Li2MnO4Si (space group I-42m) / r2SCAN+U / max. atomic moment 4.09 μB / volume magnetization μ_0M 0.00 T / energy by which FM order is favored over the best competing order -5 meV per magnetic atom
Fe2O4Sr (space group Cmc21) / HSE06 / average volume per atom 14.3 Å3/atom [lab value: Fe2O4Sr (P21/c): volume 14.32 Å³/atom (diffraction)]
LiMoO2 (space group Fd-3m) / r2SCAN+U / calculated density 5.48 g cm⁻³ / energy relative to competing phases 6 meV atom⁻¹
Mg2Cd2SeS3 (space group P-4m2) / r2SCAN / high-frequency dielectric constant ε_∞ (r2SCAN) 4.77
RbSe2Tl (space group I4/mcm) / r2SCAN+rVV10 / magnetic moment per atom 0.00 μB per atom
BiInTe3 (space group R3m) / r2SCAN+rVV10 / calculated density 7.08 g cm⁻³ / energy relative to competing phases 20 meV atom⁻¹ / cohesive energy 2.86 eV/atom
Al6Ni3Si (space group Fmm2) / r2SCAN / magnetic moment per atom 0.00 μB per atom
CaF6Sr2 (space group P-3m1) / r2SCAN / average volume per atom 15.2 Å3/atom
GdIr2B2 (space group Fddd) / PBE / formation enthalpy -0.74 eV/atom
PbNi3O6 (space group C2/m) / r2SCAN / calculated density 6.49 g cm⁻³ / energy relative to competing phases 22 meV atom⁻¹ / cohesive energy 4.44 eV/atom
UNi2B2 (space group Pmma) / r2SCAN / max. atomic moment 1.57 μB / volume magnetization μ_0M 0.00 T / absolute value of the spin polarization at E_F 0.0 % / energy by which FM order is favored over the best competing order -6.3 meV per magnetic atom
Co4Mn4N (space group I4/mmm), double counting: fixed, kelvin: 600 / PBEsol+DMFT at 600 K with a fixed double counting, paramagnetic / charge gap of the paramagnetic DMFT solution 0.0 eV / DMFT long-time local moment along one axis in the paramagnetic state, maximum over sites 3.3 μB / largest unscreened (instantaneous) local moment along one axis within DMFT 3.49 μB
C14 Mn2Zr, ISPIN = 1 / r2SCAN / calculated density 7.95 g cm⁻³ / cohesive energy 3.91 eV/atom / density of states at the Fermi level 1.32 per eV per atom
FeKS2 (space group P21/c) / r2SCAN / calculated density 2.68 g cm⁻³ / energy relative to competing phases 25 meV atom⁻¹ / cohesive energy 3.87 eV/atom [lab value: FeKS2 (C2/c): density 2.563 g/cm³]
Ti2NiP2 (space group Pmc21) / PBEsol / calculated E_g 0.00 eV
W2Co3Be (space group Cmcm), no spin / r2SCAN / bulk elastic modulus 296 GPa
B2CdO4 (space group Ama2) / DD-r2SCANH with spin-orbit coupling / energy by which the lowest direct gap exceeds the band gap with the DD-r2SCANH functional 0.15 eV
Fe6P2Si (space group P-6) / PBE / formation enthalpy -0.41 eV/atom
LaSb2 (space group Cmce) / r2SCAN / shear modulus G 27 GPa / Young's modulus of elasticity 69 GPa
Cs2FFeO5S (space group P21/m) / r2SCAN+U / formation enthalpy -2.06 eV/atom
C15 GdMg2 / PBE / average volume per atom 26.6 Å3/atom [lab value: volume 26.04 Å³/atom (diffraction)]
C2ClLu3 (space group P-3m1) / r2SCAN / calculated direct gap E_g^dir 0.51 eV
BaBr6Ge2 (space group R3) / vdW-DF-cx / calculated density 4.09 g cm⁻³ / energy relative to competing phases 79 meV atom⁻¹
B2ReTa (space group Amm2) / r2SCAN / calculated E_g 0.00 eV